First-principles data

Ni₃Cu₃In₂ (R3̄m)
functional: DFT-PBE
density ρ: 9.013 g/cm3
mean nearest-neighbour distance: 2.579 Å
unit-cell parameter a: 4.267 Å
cell length c: 20.90 Å
mean In-site bond distance (CN = 14): 2.787 Å

Li₂TaNbO₆ (C2), -2.25% biaxial strain parallel to (001)
functional: HSE06@PBE
calculated minimum direct energy gap: 5.590 eV

MgCd4ZnS6 (P3m1), -2.4% biaxial strain in the (10-10) plane
functional: DFT-r2SCAN
mean atomic volume: 23.5 Å³/atom

AgBF4 (Cmcm)
functional: RPBE
remark: doubtful
orientationally averaged effective hole mass (harmonic average): 4.912 m_e

ZrHfO4 (P4/mmm), at 10 GPa
functional: DFT-PBE
calculated minimum direct energy gap: 3.529 eV

Al₂PAs (P3m1)
functional: DFT (LDA)
density ρ: 3.118 g/cm3
mean nearest-neighbour distance: 2.382 Å
unit-cell parameter a: 3.910 Å
cell length c: 6.429 Å
mean Al-site bond distance (CN = 4): 2.400 Å

Ba₄Nb₂O₉ (P6₃/m), +1.6% biaxial strain parallel to (0001)
functional: DFT-PBEsol
calculated band-gap energy: 3.66 eV

ErZnPb (F4̄3m), +1.5% biaxial strain parallel to (001)
functional: DFT-PBEsol
remark: not the ground state
electronic density of states near the Fermi level (within about 0.2 eV): 2.372 states/eV per atom
average electron speed at the Fermi level: 0.805 10⁵ m/s
spin polarization near EF: -88.91 %
largest single-site spin moment (m_max): 2.345 μB
ΔE vs. the undeformed cell: 2.996 meV per atom
average in-plane stress (tensile positive): 1.375 GPa

In₆N₂As₃Sb (P3m1), uniaxial [112̄0] strain of -3%, laterally clamped
functional: PET-OMat-S (machine-learned potential)
ΔE vs. the undeformed cell: 5.656 meV per atom
σ (uniaxial, tension positive): -2.364 GPa

Li₂MgSb (P4/mmm)
functional: DFT-PBEsol
calculated band-gap energy: 0.00 eV

Ba2SrTi3O9 (Cmmm), +0.8% uniaxial strain along [100]
functional: DFT-PBEsol
mean atomic volume: 12.4 Å³/atom

α-Sn, at 3 GPa
functional: GFN1-xTB (tight binding)
remark: without LO-TO splitting
highest phonon wavenumber at q = 0 (without LO–TO splitting): 226 cm⁻¹
lab value: Sn (diamond cubic (alpha-Sn), Fd-3m): highest zone-centre phonon = 198 cm⁻¹ (film, 300 K, Raman spectroscopy)

Pb₃SnO (Pm3̄m)
functional: DFT-PBEsol
incompressibility: 61 GPa

PbTiO₃ (Amm2)
functional: DFT-PBE
mean atomic volume: 13.1 Å³/atom
lab value: PbTiO3 (P4mm): volume = 12.63 Å³/atom (diffraction)

TaNb₂N₃ (Cm), -1.6% biaxial strain parallel to (001)
functional: PET-OMAD-S (machine-learned potential)
mean atomic volume: 10.4 Å³/atom

Cd₃Zn₅S₅Se₃ (Cm)
functional: DFT-PBE
ΔHf: -0.69 eV per atom

LaBiAl₂O₆ (I4̄2m)
functional: DFT-PBEsol
mean atomic volume: 10.7 Å³/atom

LiFeNO₄ (Pnma)
functional: rev-vdW-DF2
remark: not the ground state
magnetic moment per atom: 0.57 μ_B/atom

ZrSn3S4Se4 (P3m1), +1.2% biaxial strain in the (0001) plane
functional: DFT (LDA)
remark: doubtful: the gap is so narrow that the bands may be crossed or inverted
calculated minimum direct energy gap: 0.594 eV

RuRh (C2), at 16 GPa
functional: DFT-r2SCAN
unit-cell parameter a: 7.997 Å
lattice parameter b: 4.617 Å
cell length c: 4.998 Å
density ρ: 12.99 g/cm3
mean nearest-neighbour distance: 2.610 Å
distance from ruthenium to the closest atom in its first coordination shell: 2.607 Å

ZrTaN₂ (P3̄m1)
functional: MACE-MPA-0 (machine-learned potential)
elastic constant C44: 97.40 GPa
Poisson's ratio (Voigt–Reuss–Hill average): 0.319
longitudinal acoustic velocity (polycrystalline average): 6.529 km/s
transverse acoustic velocity vT in polycrystalline form: 3.366 km/s
θD^el: 495.3 K

InB₂Sb₃ (P6̄m2)
functional: PBE+D3(BJ)
unit-cell parameter a: 3.703 Å
cell length c: 22.68 Å
density ρ: 6.188 g/cm3
mean nearest-neighbour distance: 2.327 Å

Ga₂PSb (R3m), +1% biaxial strain in (0001), no Poisson relaxation
functional: DFT-PBE
mean nearest-neighbour distance: 2.478 Å
distance from phosphorus to the closest atom in its first coordination shell: 2.387 Å
first-shell P bond distance (max.): 2.519 Å

In6GaAlN8 (Pm)
functional: SevenNet-l3i5+D3(BJ) (machine-learned potential)
mean atomic volume: 14.5 Å³/atom

γ-Si₃N₄ (Fd3̄m)
functional: DFT-PBEsol
frequency of the lowest Γ-point optical mode (negative values denote imaginary frequencies): 309.4 cm⁻¹
ε∞ (isotropic average): 5.300
n_avg (long-wavelength limit, mean over directions): 2.302
birefringence Δn (ne − no): 0.000
lab value: Si3N4 (P63/m): electronic permittivity = 4; Si3N4 (amorphous): refractive index = 2 (transparent range)

HfZr₂SnSe₈ (Cm), lattice fixed to that of HfZr₂SnS₈
functional: r²SCAN+D3(BJ)
mean nearest-neighbour distance: 2.635 Å
mean Se-site bond distance (CN = 3): 2.650 Å

CoNiGeSi (Pmc2₁), +1.5% uniaxial strain parallel to [010]
functional: DFT-PBEsol
mean atomic volume: 12.3 Å³/atom

LiPtF₆ (R3̄), +0.75% biaxial strain parallel to (0001)
functional: rSCAN
mean atomic volume: 11.7 Å³/atom

Ga₂AlP₃ (P3m1)
functional: GW (G0W0 from LDA)
calculated band-gap energy: 2.26 eV

2H-SiC, wurtzite starting geometry
functional: LAK
remark: doubtful: it includes the strain energy of another functional's geometry
E − E(P3m1): 3.56 meV per atom

cubic SrF2 (Fm-3m)
functional: DFT-PBEsol
frequency of the lowest Γ-point optical mode (negative values denote imaginary frequencies): 217.1 cm⁻¹
ε∞ (isotropic average): 2.280
lab value: electronic permittivity = 2.07 (on a single crystal)

Hg₅STe₄ (R3m)
functional: PET-OMat-S (machine-learned potential)
mean atomic volume: 34.9 Å³/atom